* Co2 N1 Zr4(111) surface (Fd-3m): DFT-r2SCAN E_surf 2.0 J/m²
* Ca1 In2 Ni1 (Cmcm): r2SCAN+rVV10 calculated E_g 0.0 eV
* Al1 Te2 Tl1 (I4/mcm), temperature: 300, doping: 20: a constant relaxation time in r2SCAN with spin-orbit coupling n-type Seebeck coefficient S (CRTA, n = 10²⁰ cm⁻³, T = 300 K) -76 μV/K, S (p-type, 10²⁰ cm⁻³, 300 K, constant τ) 146 μV/K
* Ga4 Li1 Na3 Se6 (C2/m): r2SCAN+rVV10 cell volume per atom 23 Å3/atom
* CsCl-type osmium monosilicide: DFT-r2SCAN cell volume per atom 13 Å3/atom [measured: OsSi (P213): volume 13.22 Å³/atom (diffraction)]
* Co2Al3 (I4/mmm): r2SCAN+rVV10 (remark: the magnetic order is undecided) site magnetic moment (max.) 0.84 μB, magnetisation μ_0M 0.00 T, magnitude of the spin polarization at the Fermi level 0.00 %, energy gain of the FM state over the most stable alternative spin configuration -1 meV per magnetic atom
* Sc3PS2 (Immm), (010) surface: DFT-r2SCAN (remark: on (010), N next to Sc, H to P and Sc) r2SCAN NH3(g) dissociative chemisorption barrier 0.56 eV, energy barrier for NH3 dissociation from the molecularly adsorbed state (r²SCAN) 1.48 eV, r2SCAN TS energy for NH3 dissociation relative to the gas-phase molecule and clean surface 0.555 eV, final-state energy for NH3 dissociation onto adjacent sites (r2SCAN) 0.45 eV
* N4 Ti4 V1(001) surface (I4/m): DFT-r2SCAN E_surf 1.7 J/m²
* Pd2 Sn1(013) surface (Pnma): DFT-r2SCAN E_surf 1.1 J/m²
* As2 Ge2 Se5 (P-3m1): HSE06+D3 calculated E_g 0.6 eV
* Pd13 Te2(113) surface (P-1), slab: large: RPBE DFT-RPBE OOH adsorption energy 4.085 eV
* PdAg6 (R-3m), (10-17) surface: DFT-PBEsol vacuum work function 4.6 eV